Calculated properties

Calculations on TiTaNbMo3 [Cmm2] with rev-vdW-DF2 yield a ΔE_f of -0.09 eV per atom.
With CHGNet 0.3.0 (machine-learned potential), we obtain for LaPdSn [P-62m] (+1.5% uniaxial strain along [11-20]) (remark: without LO-TO splitting) a highest-frequency Γ mode without LO–TO splitting of 101 cm^-1.
With r²SCAN, we obtain for La3CuSnSe7 [P63] (remark: without LO-TO splitting) a highest-frequency Γ mode without LO–TO splitting of 261 cm^-1.
Calculations on ScInAl2N4 [C2/m] (+1.6% biaxial strain in the (100) plane, other dimensions held) with HSE yield a computed min. direct gap of 3.342 eV.
Calculations on Ti2InN [R3m] with DFT-LDA (remark: doubtful: it includes the strain energy of another functional's geometry) yield a ΔE_f of -1.33 eV per atom.
Calculations on hexabromodisilane [R-3] (at 1 GPa) with evGW@r2SCAN yield a computed min. direct gap of 7.495 eV.
With HSE, we obtain for Nb3Rh [Pm-3n] (+1.5% biaxial strain in the (001) plane) (remark: without LO-TO splitting) a highest-frequency Γ mode without LO–TO splitting of 319 cm^-1.
Calculations on barium triselenide [P-42_1m] (+2.4% uniaxial strain along [100]) with r²SCAN yield an energy relative to the unstrained structure of 1.741 meV/atom and a uniaxial stress (tension positive) of 0.786 GPa.
With HISS, we obtain for BaWN3 [C2/m] a computed min. direct gap of 2.534 eV.
With GGA-PBEsol, we obtain for Na2ScSbS4 [P2/m] an elastic-constant Debye temperature T_D of 367.1 K.
With evGW0@r2SCAN, we obtain for Y2Sc2AlN5 [R3m] (+2% uniaxial strain along [1-100]) a computed min. direct gap of 1.791 eV.
With evGW@r2SCAN, we obtain for β-tellurium trioxide (-1.6% uniaxial strain along [0001]) a computed min. direct gap of 4.188 eV.
Calculations on AuAs [P-3m1] with DFT-LDA yield a DOS near E_F (about ±0.2 eV) of 0.392 states/eV per atom.
Calculations on Zr2SiN [R-3m] with GGA-PBEsol yield a ΔE_f of -1.22 eV per atom.
With MACE-MPA-0 (machine-learned potential), we obtain for silver indium telluride [I-42d] (-1.6% biaxial strain in the (100) plane) an energy relative to the unstrained structure of 1.753 meV/atom and a mean in-plane normal stress in the tension-positive convention of -0.507 GPa.
With PET-OMat-S (machine-learned potential), we obtain for chalcopyrite copper aluminum ditelluride (-2.4% biaxial strain in the (001) plane, other dimensions held) a lowest optical phonon frequency at Γ (imaginary shown as negative) of 44.83 cm^-1.
With HSE, we obtain for CaMg2PdPt [Cmcm] a volume per atom of 20.8 Å³/atom.
With PET-OMAD-S (machine-learned potential), we obtain for Ti3Ru [Pm-3n] (remark: without LO-TO splitting) a highest-frequency Γ mode without LO–TO splitting of 300 cm^-1.
Calculations on Hg2GaAl [C2/m] (on the lattice of Zn2GaAl) with r2SCAN+SOC yield a DOS near E_F (about ±0.2 eV) of 0.283 states/eV per atom and a mean Fermi speed of 13.02 10⁵ m/s.
With B3LYP, we obtain for Na2ZnSnS4 [I-42m] a G_H of 12.55 GPa, an isotropic Young's modulus in the Voigt–Reuss–Hill (VRH) scheme of 33.86 GPa, a C11 of 47.04 GPa, a C12 of 36.79 GPa, a C13 of 26.53 GPa and a C33 of 62.56 GPa.
Calculations on α-tin monosulfide [Pnma] (-1.2% biaxial strain in the (010) plane) with r²SCAN yield an a of 11.21 angstrom, a lattice parameter b of 3.982 angstrom, a unit-cell edge length c of 4.494 angstrom, a density of 4.992 g/cm3, an average distance from each atom to its closest neighbor of 2.634 angstrom and a minimum distance from S to its nearest neighbors of 2.634 angstrom. As measured, SnS (Pnma) has a = 11.19, b = 3.98, c = 4.33 Å (295 K, synchrotron powder XRD, on the paper's own axes). As measured, unstrained SnS (Pnma) has a density of 5.27 g/cm³.
Calculations on rutile tin dioxide (+3.6% uniaxial strain along [001], other dimensions held) with mBEEF yield an energy relative to the unstrained structure of 17.70 meV/atom and a uniaxial stress (tension positive) of 14.30 GPa.
Calculations on V3Zn [P4/mmm] with PET-OMat-S (machine-learned potential) yield a ΔE_f of 0.00 eV per atom.
Calculations on Ga2TeS [R3m] with HSE (remark: without LO-TO splitting) yield a highest-frequency Γ mode without LO–TO splitting of 214 cm^-1.
With DFT-LDA, we obtain for Nb3Zn [Pm-3m] (on the lattice of Zr3Zn) a computed energy gap of 0.00 eV.
Calculations on ordered In0.5Al0.5P [P-4m2] with GFN1-xTB (tight binding) yield a volume per atom of 23.8 Å³/atom.
Calculations on ordered Si0.5Ge0.5 [P-6m2] with PET-OMat-S (machine-learned potential) yield a volume per atom of 22.0 Å³/atom.
With GGA-PBEsol, we obtain for MgTiIrZn [F-43m] a bulk modulus B of 147 GPa.
Calculations on Na2PbGeSe4 [Cm] with HSE yield a ΔE_f of -0.77 eV per atom.
With HSE, we obtain for In2Ga2PAs3 [R3m] a computed min. direct gap of 0.531 eV.
Calculations on InGa5Bi6 [P3m1] with GGA-PBEsol (remark: without LO-TO splitting) yield a highest-frequency Γ mode without LO–TO splitting of 175 cm^-1.
Calculations on Co2Fe3 [C2/m] (+1.2% biaxial strain in the (001) plane) with r²SCAN yield a volume per atom of 11.6 Å³/atom.